Computed values

Q: What does MACE-MPA-0 (machine-learned potential) give for Ag2CaSe2 [P-3m1] (remark: without LO-TO splitting)?
A: The highest-frequency Γ mode without LO–TO splitting is 168 cm-1.

Task: estimate the PET-OMat-S (machine-learned potential) result for La3Zn2 [Immm] (remark: without LO-TO splitting).
Answer: highest-frequency Γ mode without LO–TO splitting 150 cm-1

Q: What does GGA-PBEsol give for PdKCsC2 [P3m1] (fixed RbKPdC2 cell)?
A: The computed E_g is 1.7 eV.

Q: What does SevenNet-l3i5 (machine-learned potential) give for In4BP4Sb [R3m] (at 3 GPa) (remark: doubtful: it relaxed to a cell whose proportions differ from the given one's by over 8%)?
A: The V/N is 23 Å3/atom.

Task: estimate the MS-B86bl result for AgPt2Pd2Eu [Imm2].
Answer: density of states N(E) averaged over approximately E_F ± 0.2 eV 1.839 states/eV per atom, DOS spin polarization near E_F 62.99 % and largest local magnetic moment (spin contribution) 6.405 μB

Task: estimate the PET-OMat-S (machine-learned potential) result for ZnMgO2 [P3m1] (+1% (0001) biaxial strain).
Answer: energy difference ΔE with respect to the unstrained lattice 1.502 meV atom⁻¹ and avg. in-plane stress (+ = tension) 1.925 GPa

Task: estimate the HSE result for ZnCd5SSe5 [R3].
Answer: cell length a 7.386 Å, lattice constant c 20.85 Å, D_calc 5.333 g/cm³, avg. NN distance r_NN 2.535 Å, smallest first-neighbour distance of cadmium 2.538 Å and longest Cd bond length in the first coordination shell 2.666 Å

Task: estimate the rVV10 result for SO2 [P2_12_12_1] (remark: without LO-TO splitting).
Answer: highest-frequency Γ mode without LO–TO splitting 1237 cm-1
As measured, SO2 (Aea2) has a highest zone-centre phonon of 1322 cm⁻¹ (infrared absorption).

Q: What does rVV10 give for Cu2SbAsS8 [C2]?
A: The K_0 is 21 GPa.

Task: estimate the mBJ result for AuAlS2 [R-3m].
Answer: computed E_g 2.5 eV

Task: estimate the HSE result for TiZrN [Cmmm].
Answer: K_0 206 GPa

Task: estimate the r²SCAN result for PbSiGe2 [C2/m] (uniaxial strain ∥ [010]: +2%).
Answer: density of states N(E) averaged over approximately E_F ± 0.2 eV 0.048 states/eV per atom, energy difference ΔE with respect to the unstrained lattice 2.852 meV atom⁻¹ and σ (uniaxial, tension positive) 1.723 GPa

Task: estimate the PET-OMAD-S+D3(BJ) (machine-learned potential) result for Al4HgAs4Se [R3m] (fixed HgGa4As4Se cell).
Answer: lowest ω_opt(Γ) (< 0 if imaginary) 21.84 cm-1

Task: estimate the HSE result for InYS2 [R-3m].
Answer: V/N 26 Å3/atom

Q: What does r²SCAN give for BaSrCo2Ga2Sn4 [Amm2]?
A: The density of states N(E) averaged over approximately E_F ± 0.2 eV is 0.622 states/eV per atom.

Task: estimate the r²SCAN result for CuTaHf [I4mm].
Answer: V/N 17 Å3/atom